Within r2SCAN, Cr$_{2}$SiO$_{4}$ (Fddd) (remark: without scattering by spins) is found to have a lattice contribution to the thermal conductivity along a at room temperature (Boltzmann transport, r2SCAN functional) of 18.67 W/(m·K), a r2SCAN lattice thermal conductivity κ$_{L}$ in the b direction at room temperature from the phonon Boltzmann equation of 7.64 W/(m·K), a r2SCAN BTE lattice thermal conductivity along c at room temperature of 24.25 W/(m·K), a mean κ$_{lat}$ at room temperature with no phonon–isotope scattering (r2SCAN phonon BTE) of 16.98 W/(m·K) and a lattice contribution to the thermal conductivity at room temperature, maximized over direction (Boltzmann equation, r2SCAN functional) of 24.25 W/(m·K).
Within r2SCAN, Ba$_{2}$SnS$_{3}$F$_{2}$ (Pnma) is found to have a lattice contribution to the thermal conductivity along a at room temperature (Boltzmann transport, r2SCAN functional) of 2.99 W/(m·K), a r2SCAN lattice thermal conductivity κ$_{L}$ in the b direction at room temperature from the phonon Boltzmann equation of 2.42 W/(m·K), a r2SCAN BTE lattice thermal conductivity along c at room temperature of 1.98 W/(m·K), a phonon mean free path at which the normalized cumulative κ$_{L}$ reaches 0.5 (BTE with r2SCAN, T = 300 K) of 42.6 nm, a mean κ$_{lat}$ at room temperature with no phonon–isotope scattering (r2SCAN phonon BTE) of 2.49 W/(m·K) and a 4-phonon to total scattering rate ratio for heat-carrying modes (phonon BTE, r2SCAN, 300 K) of 5.9 %.
CaMnO$_{3}$ (Pnma) was studied in r2SCAN (remark: without scattering by spins), where its lattice contribution to the thermal conductivity along a at room temperature (Boltzmann transport, r2SCAN functional) equals 8.73 W/(m·K), its r2SCAN lattice thermal conductivity κ$_{L}$ in the b direction at room temperature from the phonon Boltzmann equation equals 8.62 W/(m·K), its r2SCAN BTE lattice thermal conductivity along c at room temperature equals 8.25 W/(m·K), its mean κ$_{lat}$ at room temperature with no phonon–isotope scattering (r2SCAN phonon BTE) equals 8.60 W/(m·K) and its lattice contribution to the thermal conductivity at room temperature, maximized over direction (Boltzmann equation, r2SCAN functional) equals 8.73 W/(m·K). When CaMnO3 (Pnma) is measured, the thermal conductivity is 4.15 W/(m K) (295 K) and the thermal conductivity is 3.5 W/(m K) (orthorhombic perovskite, undoped, approximate).
Within r2SCAN, Rb2LaCl5 (Pnma) is found to have a lattice contribution to the thermal conductivity along a at room temperature (Boltzmann transport, r2SCAN functional) of 0.46 W/(m·K), a r2SCAN lattice thermal conductivity κ$_{L}$ in the b direction at room temperature from the phonon Boltzmann equation of 0.71 W/(m·K), a r2SCAN BTE lattice thermal conductivity along c at room temperature of 0.48 W/(m·K), a phonon mean free path at which the normalized cumulative κ$_{L}$ reaches 0.5 (BTE with r2SCAN, T = 300 K) of 10.1 nm, a mean κ$_{lat}$ at room temperature with no phonon–isotope scattering (r2SCAN phonon BTE) of 0.55 W/(m·K) and a 4-phonon to total scattering rate ratio for heat-carrying modes (phonon BTE, r2SCAN, 300 K) of 14.9 %.